DFT results

formula, space group, case, method, remark, result, expt.
cinnabar (HgS), P3221, -1.5% biaxial strain in the (10-10) plane, PET-MAD-S 1.6+D3(BJ) (machine-learned potential), without LO-TO splitting, highest zone-center phonon frequency 339 cm⁻¹, unstrained HgS (P3121): highest zone-centre phonon = 342 cm⁻¹ (Raman and infrared spectroscopy)
Heusler MnNi₂Sb, -, -, PBE+D2, -, net magnetic moment 1.0 μB per atom, saturation moment per atom = 0.825 μB
Sr2SiCO6, R32, "+3% biaxial strain in the (0001) plane, other dimensions held", GGA-PBE, without LO-TO splitting, highest zone-center phonon frequency 1320 cm⁻¹, -
Cu2 Ti1 W1, P4mm, -, optB88-vdW, -, calculated band gap 0.0 eV, -
Au, Im3̄m, -, AM05, -, density of states within about 0.2 eV of the Fermi level 0.275 states/eV per atom; mean Fermi velocity 14.32 10⁵ m/s; elastic constant C11 171.4 GPa; elastic constant C12 173.1 GPa; elastic constant C44 88.71 GPa, -
fcc Sn, -, +2.4% uniaxial strain along [111], GGA-PBEsol, "doubtful: the k-mesh, or the interpolation on it, may be too coarse", "energy relative to the unstrained cell -2.010 meV/atom; uniaxial stress, positive in tension 0.061 GPa", -
Ag1 Sn1, Pm3̄m, -, LDA, -, formation energy 0.2 eV per atom, -
Al4 Co1 Ir1, Cmmm, -1.5% uniaxial strain along [100], GGA-PBE, -, calculated band gap 0.0 eV, -
HfGeO4, P-421m, -, SevenNet-0 (machine-learned potential), -, volume 11 Å³ per atom, HfGeO4 (I41/a): volume = 10.34 Å³/atom (diffraction)
Ca1 Cu2 Ge2, I4/mmm, -, GGA-PBE, -, formation energy -0.4 eV per atom, -
SbAlO3, R3m, -, GGA-PBEsol, -, formation energy -2.2 eV per atom, -
Cd2 Pb1 S3, Cmmm, -, GGA-PBE, -, density of states within about 0.2 eV of the Fermi level 0.095 states/eV per atom, -